DFT results

CsVWO$_{6}$ (space group Ima2, No. 46) was studied in r²SCAN, of the electrons alone, at long wavelengths, where its n equals 2.215 and its Δn equals 0.235.

Cs2Y2(SeO5)(SeO4)2 (space group C2/c) was studied in r²SCAN, of the electrons alone, at long wavelengths, where its n equals 1.660 and its Δn equals 0.083.

Within r²SCAN, of the electrons alone, at long wavelengths, Cs2PoSeS (space group Imm2) is found to have a n of 2.441 and a Δn of 1.049.

Cs2Mo3O9(TeO3) (space group P63) was studied in r²SCAN, of the electrons alone, at long wavelengths, where its n equals 2.031 and its Δn equals 0.129. When it is measured, the size of the birefringence is 0.184 (for light of 546.1 nm).

Within r²SCAN, of the electrons alone, rock-salt PbTe (space group Fm-3m) is found to have a n of 4.843 and a Δn of 0.000. As measured, it has a refractive index of 5.66 (at 10000 nm, 300 K).

Pb(SCN)Cl (space group Pnma, No. 62) was studied in r²SCAN, of the electrons alone, at long wavelengths, where its n equals 2.215 and its Δn equals 0.378.

KBe$_{4}$As$_{3}$ (space group P4/mmm, No. 123) was studied in r²SCAN, of the electrons alone, where its n equals 2.762.

isokite (CaMg(PO$_{4}$)F) was studied in r²SCAN, of the electrons alone, at long wavelengths, where its n equals 1.619 and its Δn equals 0.032. As measured, it has a refractive index of 1.594 (isokite, at 589 nm, monoclinic).